Computed values

Task: estimate the DFT (PBE) result for the (100) surface of tetragonal TaNiAl2 (space group I-4m2) (5.7 Å thick film).
Answer: workfunction 4.30 eV

Task: estimate the DFT (PBE) result for a (001) surface slab of iron monosilicide (~9 Å thick) (remark: doubtful).
Answer: workfunction 4.40 eV

Q: What does DFT (PBE) give for a (111) surface slab of cobalt disilicide (around 12 angstroms thick, outermost silicon swapped out for copper)?
A: The workfunction is 4.45 eV.

Task: estimate the DFT-LDA result for the (100) surface of ε-Ti2N (space group P42/mnm) (5.0 Å film).
Answer: workfunction 2.77 eV

Task: estimate the DFT (r2SCAN) result for the (100) surface of monoclinic ordered RuGe0.5Si0.5 (space group P2_1) (14.3 Å thick film).
Answer: workfunction 4.60 eV

Q: What does DFT (r2SCAN) give for the (001) surface of beta-antimony dioxide (14.3 Å thick film)?
A: The workfunction is 6.66 eV.

Q: What does DFT (PBE) give for the (100) surface of Ni2InSb (space group Pmn21) (3.8 Å film)?
A: The workfunction is 4.25 eV.

Task: estimate the DFT (PBE) result for the (110) surface of tetragonal TiRuNiAl (space group P4mm) (6.4 Å thick film).
Answer: workfunction 4.67 eV

Q: What does DFT (PBEsol) give for As replacing Te (AsTe) in a sheet of Hf3S2Se2Te2 (site fraction 1/6) (remark: doubtful)?
A: The workfunction is 5.35 eV.

Q: What does DFT (r2SCAN) give for the (0001) surface of hexagonal tantalum digermanide (space group P6_222) (9.1 Å thick film)?
A: The workfunction is 4.42 eV.

As measured, C (graphene, P63/mmc) has a work function of 4.34 eV (monolayer, film).
Task: estimate the DFT (PBEsol) result for a nanosheet of graphite (carbon) (space group P6_3/mmc) (3-layer) (remark: doubtful).
Answer: workfunction 4.38 eV

Q: What does DFT (PBE) give for the (110) surface of orthorhombic chromium tetraboride (space group Immm) (9.7 Å thick film) (remark: doubtful)?
A: The workfunction is 5.25 eV.